{"formula": "Rb2CdIn4As", "sg": "P4mm", "xc": "r2SCAN", "net magnetization [μB per atom]": 0.00}
{"formula": "YScS3", "sg": "Cmcm", "xc": "HSE06", "calculated band gap [eV]": 1.26}
{"formula": "Rb2HgCl4", "sg": "P4/mmm", "xc": "r²SCAN+rVV10 with independent particles and HSE06's gap", "independent-particle electronic dielectric constant": 2.84, "V-number": 27.5, "polarization-dependent absorption edge shift [eV]": 0.24, "maximum theoretical power conversion efficiency (PCE) of a solar absorber layer 500 nm thick [%]": 0.1, "absorption coefficient at 589 nm [per μm]": 0.00}
{"formula": "GaAlHfS5", "sg": "P-3m1", "xc": "r²SCAN+rVV10", "closest approach in energy of the next band to the lowest conduction band in the vicinity of the CBM [eV]": 0.14, "minimum splitting between the top two valence bands near the VBM [eV]": 0.00, "electron effective mass averaged in the layer plane [m0]": 0.36}
{"formula": "KC8", "sg": "P6/mmm", "expt.": "KC8 (stage-1 graphite intercalation compound, Fddd): highest zone-centre phonon 1510 cm⁻¹ (300 K, Raman spectroscopy)", "xc": "PBEsol, harmonic", "softest optical mode frequency at q = 0 in GGA-PBEsol (negative if unstable) [cm-1]": 79, "highest Γ-point phonon frequency without LO-TO splitting (PBEsol) [cm-1]": 1346, "lowest cell-doubling zone-boundary phonon frequency from PBEsol (imaginary frequencies given as negative) [cm-1]": 42, "most negative imaginary-mode wavenumber calculated with the PBEsol functional (0 if none) [cm-1]": 0, "maximum phonon frequency (PBEsol) [cm-1]": 1491, "PBEsol mean phonon frequency ⟨ω⟩ [cm-1]": 785}
{"formula": "SnGeS2", "sg": "Pmc2_1", "xc": "r2SCAN", "CBM effective mass [m0]": 0.42}
{"formula": "CrB-type VB", "sg": "Cmcm", "expt.": "formation enthalpy -138.49 kJ/mol, or -0.71768 eV/atom (298 K)", "xc": "r2SCAN", "formation energy from the elements [eV atom⁻¹]": -0.92}
{"formula": "RaBaPt", "sg": "R3m", "xc": "r2SCAN", "volume per atom [Å^3/atom]": 47.6}
{"formula": "Sc3Hf2Se6", "sg": "C2/m", "xc": "r²SCAN+rVV10", "solar absorptance α_s (flat surface) [%]": 49, "−Re(ε)/Im(ε) at a wavelength of 633 nm": 0.76, "optical reflectivity at a wavelength of 633 nm [%]": 50, "visible light transmittance of a film 200 nm thick [%]": 0.0, "ΔR between polarizations at 633 nm [points]": 15}
{"formula": "Ca2Pd", "sg": "Pnma", "xc": "r2SCAN", "volume per atom [Å^3/atom]": 27.1}
{"formula": "CaNiSi", "sg": "Pnma", "xc": "r²SCAN, from the optical spectrum", "intraband plasma frequency [eV]": 3.64}
{"formula": "Al2GeI8", "sg": "C2/m", "xc": "optB86b-vdW", "formation energy from the elements [eV atom⁻¹]": -0.56}
{"formula": "La2CeO4Cl2", "sg": "I4/mmm", "case": "temperature: 300", "xc": "Boltzmann equation in PET-OMat (on a structure that the potential relaxed and DFT didn't)", "cutoff MFP giving half of the total lattice thermal conductivity at 300 K by the BTE with a machine-learned force field [nm]": 8.4}
{"formula": "Na2TaSbO6", "sg": "P2_1/m", "xc": "G0W0 from r²SCAN, before the exciton", "calculated G0W0 band gap without excitonic effects [eV]": 4.93}
{"formula": "PdO2", "sg": "P6_3mc", "xc": "r²SCAN+rVV10", "net magnetization [μB per atom]": 0.00}
{"formula": "Ca2CuZn2P3", "sg": "P6_3/mmc", "xc": "r2SCAN", "largest principal effective mass of holes [m0]": 2.55, "energy separation to the next band at the valence band maximum [eV]": 0.00, "closest approach in energy of the next band to the lowest conduction band in the vicinity of the CBM [eV]": 0.00, "minimum splitting between the top two valence bands near the VBM [eV]": 0.00, "heavier-carrier mean m* [m0]": 0.54}